Compound; Symmetry; Case; Theory; Calculated band gap [eV]; lab value
trigonal Sn2CuCoNb2; P3m1; +3% uniaxial strain along [1-100]; RPBE; 0.00; -
cubic In2ZnS4; Fd-3m; -; HSE06@PBE; 2.52; band gap 2.0 eV (powder, UV-vis absorption edge)
monoclinic ordered CdS0.75Se0.25; Cm; -3% biaxial strain in the (001) plane; HSE06@PBE; 1.67; -
cubic CdKF3; Pm-3m; on the lattice of KZnF3; r²SCAN; 3.72; -